LiScBi in P4/nmm; r²SCAN+rVV10; energy of formation: -0.55 eV/atom
CsBa3(N3)Te3 in P2/m; DFT (r2SCAN); energy of formation: -1.33 eV/atom
CaB2 in P6/mmm; DFT-PBE; energy of formation: -0.14 eV/atom
BaNiRuP2 in P4/nmm; r²SCAN+rVV10; energy of formation: -0.98 eV/atom
PdPbBi2 in P4/nmm; DFT (r2SCAN); energy of formation: -0.07 eV/atom
LaPdGe in Pmmn; DFT (r2SCAN); energy of formation: -1.01 eV/atom
LaCoO3 in R-3c; r²SCAN+U; energy of formation: -2.55 eV/atom; vs experimental value: formation enthalpy -1232 kJ/mol (powder, 298.15 K, acid solution calorimetry)
magnesium indium selenide (MgIn2Se4) in I-4; DFT (r2SCAN); energy of formation: -0.93 eV/atom